DFT results

alpha-AlLiO2, ε_biax = -0.8% in the (11-20) plane / DFT-PBEsol / bulk modulus B 156 GPa
body-centered cubic Ta / DFT-PBEsol / bulk modulus B 210 GPa; vs lab value: bulk modulus = 197.8 GPa (polycrystal, ultrasonic interferometry with X-ray diffraction to 12 GPa)
C54 TiSi2, external pressure of 12 GPa / PET-OMAD-S (machine-learned potential) / bulk modulus B 192 GPa; vs lab value: TiSi2 (Fddd) at ambient pressure: bulk modulus = 148.9 GPa (single crystal, Hill average of Nakamura's measured elastic constants)
GaBSb2 (P-4m2, tetragonal) / DFT-PBEsol / bulk modulus B 72 GPa
ScAlN2 (R3m) / DFT-PBEsol / bulk modulus B 166 GPa
KI (Fm-3m, cubic) / DFT (LDA) / bulk modulus B 16 GPa; vs lab value: bulk modulus = 12 GPa (295 K, average of room-temperature measurements in Landolt-Börnstein)
MoWC (R3m, rhombohedral) / DFT-PBEsol / bulk modulus B 319 GPa
SnInAu2 (P-6m2, hexagonal) / DFT-PBEsol / bulk modulus B 91 GPa
Al3Cu (Pm-3m, cubic) / PET-OMAD-S (machine-learned potential) / bulk modulus B 85 GPa
NbHf3B8 (P6/mmm, hexagonal) / DFT-PBEsol / bulk modulus B 274 GPa
Sn2CuAu (P-3m1, trigonal) / MACE-MPA-0 (machine-learned potential) / bulk modulus B 73 GPa
Ca2As (I4/mmm) / DFT-PBEsol / bulk modulus B 41 GPa
TaMo2 (I4/mmm) / MACE-MPA-0 (machine-learned potential) / bulk modulus B 315 GPa
KF (Fm-3m) / DFT-PBEsol / bulk modulus B 35 GPa; vs lab value: bulk modulus = 30.5 GPa (NaCl structure, 298 K, adiabatic)
BN (F-43m) / DFT-PBEsol / bulk modulus B 387 GPa; vs lab value: bulk modulus = 369 GPa (cubic)
CuAu-type GaInAs2 / PET-OMAD-S (machine-learned potential) / bulk modulus B 58 GPa
rock-salt BaS (Fm-3m) / DFT-PBEsol / bulk modulus B 47 GPa; vs lab value: bulk modulus = 55.1 GPa (diamond-anvil powder XRD)
NbTaSi (P3m1, trigonal) / MACE-MPA-0 (machine-learned potential) / bulk modulus B 149 GPa
half-Heusler BiNiY / DFT-PBEsol / bulk modulus B 91 GPa
marcasite FeS2 (Pnnm) / PET-OMAD-S (machine-learned potential) / bulk modulus B 163 GPa; vs lab value: bulk modulus = 146.5 GPa (powder, high-pressure X-ray diffraction)
BaHgO2 (R-3m), -0.5% biaxial strain in the (0001) plane / DFT-PBEsol / bulk modulus B 53 GPa
Li2MgPb (Fm-3m) / DFT-PBEsol / bulk modulus B 32 GPa
BiTlSe2 (C2/m, monoclinic) / PET-OMAD-S (machine-learned potential) / bulk modulus B 39 GPa; vs lab value: BiTlSe2 (R-3m): bulk modulus = 35.1 GPa (powder, equation of state under pressure)
cubic AlAs / PET-OMAD-S (machine-learned potential) / bulk modulus B 67 GPa; vs lab value: bulk modulus = 77.9 GPa (zincblende)